Calculated properties

Au4Cu2Y [I4/mmm, tetragonal]; PET-OMAD-S (machine-learned potential); lowest optical phonon at the zone centre (negative if imaginary) 40.87 cm⁻¹
Ge3Pb [P-4m2, tetragonal], on the lattice of SnGe3; PET-OMat-S (machine-learned potential) (remark: without LO-TO splitting); highest zone-center phonon 250 cm⁻¹
HgMgS5Zn3 [Imm2, orthorhombic], on the lattice of MgHgZn3Se5; HSE06; theoretical band gap 2.0 eV
Ru5Ge [Cmmm], +3% shear strain between [001] and [100]; r2SCAN; density of states within about 0.2 eV of the Fermi level 1.044 states/eV per atom; energy relative to the unstrained cell 7.674 meV/atom; shear stress 5.881 GPa
Cd2SSe2Zn [Cmc2_1, orthorhombic], +1.2% uniaxial strain along [100]; vdW-DF-cx; theoretical band gap 1.1 eV
BSc3Al3Sb7 [R3m]; SevenNet-l3i5 (machine-learned potential); formation energy -0.1 eV per atom
Se2TaTe2Zr [P-3m1, trigonal], at 2 GPa; HSE06+D3(BJ); density of states within about 0.2 eV of the Fermi level 0.370 states/eV per atom
C4H2N2O4 [P2_1/c, monoclinic], at 4.5 GPa; rVV10; volume 9 Å³ per atom; vs experimental value: C4H2N2O4 (P21/c) at ambient pressure: volume = 10.12 Å³/atom (293 K, diffraction)
CaO9Sn3Sr2 [Pm, monoclinic]; rigid-ion Morse (force field); shear modulus (Hill average) 86.62 GPa; Young's modulus (Hill average) 218.5 GPa; Poisson's ratio (Hill average) 0.261; longitudinal speed of sound in a polycrystal 6.641 km/s; transverse speed of sound in a polycrystal 3.774 km/s; elastic Debye temperature 530.9 K
As3GeHf2 [P-4m2, tetragonal]; LDA; formation energy -0.8 eV per atom
tellurite (tellurium dioxide), -0.8% uniaxial strain along [001]; HSE06+D3; theoretical smallest direct gap 3.444 eV; vs experimental value: unstrained TeO2 (Pbca): optical gap = 3.7 eV (optical absorption)
Ge3NiPdRu2Si [P1, triclinic], P1 order with 17% unlike pairs; N12 (remark: doubtful: it includes the strain energy of another functional's geometry); formation energy -0.5 eV per atom
Ag2Cl6LiP [R3, rhombohedral], -1% biaxial strain in the (0001) plane; PBEsol+D3; theoretical smallest direct gap 2.911 eV
MoS4Ta [Pmmn, orthorhombic]; HSE06+D3(BJ); density of states within about 0.4 eV of the Fermi level 0.297 states/eV per atom
BaCa3Ge4O12 [Pm], -3.6% biaxial strain in the (100) plane; LMBJ; theoretical smallest direct gap 3.462 eV
Al2NbO8Ta [P-1, triclinic]; MACE-MPA-0 (machine-learned potential); volume 10 Å³ per atom